| crystal | symmetry | system | method | remark | result | lab value |
|---|---|---|---|---|---|---|
| Ba3Nb4O13 | C2/c | (100) surface | HSE06, as a correction to r2SCAN | about 0.7 eV more on a face of like energy | ionization potential from the HSE06 hybrid functional 7.01 eV; E_vac − E_C (HSE06) 1.29 eV | - |
| CuIn3As2Se2 | P-4m2 | interstitial Fe | the study of a defect (r2SCAN+rVV10, against HSE06's band edges) | - | defect formation energy for a midgap Fermi level, minimized over the allowed atomic chemical potentials 1.59 eV; midgap interstitial formation energy E_form relative to the elemental phase 1.57 eV | - |
| vacancy-ordered double perovskite Rb2TiCl6 | Fm-3m | - | HSE | - | calculated direct band gap 3.47 eV; calculated band gap in the presence of spin-orbit coupling 3.43 eV | - |
| Pt2LuB | #180 | - | RPBE | +1.32 eV and +1.70 eV on other faces | RPBE adsorption energy of H relative to that of S 1.49 eV | - |
| Pt2Sc4GeAs | #6 | - | r²SCAN | - | ΔH_f -1.23 eV/atom | - |
| Al3Fe5B2 | #127 | - | r²SCAN | - | ΔH_f -0.17 eV/atom | - |
| (001) IrZr2 surface | #62 | slab: large | r²SCAN | - | r²SCAN adsorption energy of F -2.972 eV | - |
| gamma-Ge3N4 | #227 | - | HSE | - | calculated energy band gap 3.42 eV | - |
| MnMgBi2O6 | #14 | - | r2SCAN+U | - | crystallographic density D_x 8.44 g/cm³; decomposition energy (negative if stable) 18 meV atom⁻¹ | - |
| L12 Pt3Sc | #221 | - | GGA-PBEsol | - | bulk modulus 228 GPa | - |
| (301) Pd4Nb5P4 surface | #87 | - | r²SCAN | - | E_surf 1.75 J/m2 | - |
| Li3BaIn9 | C2/m | - | r²SCAN | - | bulk modulus 38 GPa | - |
| (001) inverse spinel Fe2NiO4 surface | #91 | - | r2SCAN+U+rVV10 | may be polar | E_surf 1.88 J/m2 | - |
| MAX-phase GaV2N | - | - | r2SCAN+rVV10 | - | total magnetic moment per atom 0.00 μB per atom | - |
| (301) TaRu2Ge surface | #139 | - | r2SCAN+rVV10 | - | E_surf 1.95 J/m2 | - |
| L10 PdMn | - | - | r²SCAN | - | ΔH_f -0.55 eV/atom | - |
| PtRu2 | #166 | - | r²SCAN | - | crystallographic density D_x 15.59 g/cm³; decomposition energy (negative if stable) 26 meV atom⁻¹; E_coh 6.09 eV/atom; DOS at the Fermi level 1.15 per eV per atom | - |
| (111) L12 Pt3Zr surface | - | - | r²SCAN | - | energy of adsorption of CO (r²SCAN meta-GGA) -1.784 eV | - |
| WCr3Al24Ca16O64 | #82 | - | r²SCAN | - | crystallographic density D_x 2.74 g/cm³; decomposition energy (negative if stable) 26 meV atom⁻¹; E_coh 6.10 eV/atom | - |
| (10-2) HgNaGe surface | #14 | - | r²SCAN | - | WF 2.96 eV | - |
| W8Ta | #139 | - | r2SCAN+rVV10 | - | total magnetic moment per atom 0.00 μB per atom | - |
| LaSi | #63 | - | GGA-PBEsol | - | average volume per atom 24.6 Å³/atom | LaSi (Pnma): volume 25.16 Å³/atom (diffraction) |
| (100) GaNaO2 surface | #33 | - | band alignment in G0W0 (on r2SCAN's bands) | - | quasiparticle ionisation energy (IE) from G_0W_0 8.12 eV; one-shot GW electron affinity at the most stable facet 2.29 eV | - |
| orthorhombic Mo3Lu2O12 | - | tantalum-for-lutetium substitution | r2SCAN, against HSE06's band edges | - | donor transition level below the conduction band minimum 1.10 eV; E_A − E_V 4.93 eV; trap depth of the deepest defect level, relative to the nearest band edge 1.70 eV | - |